How well do first-principles methods describe KCO2N5 (P21/c)?

### Volume
| source | value | notes |
|---|---|---|
| GGA-PBEsol | 14.45 Å³/atom | calculated |
| r²SCAN | 14.04 Å³/atom | calculated |
| measured | 13.94 Å³/atom | 200 K, diffraction |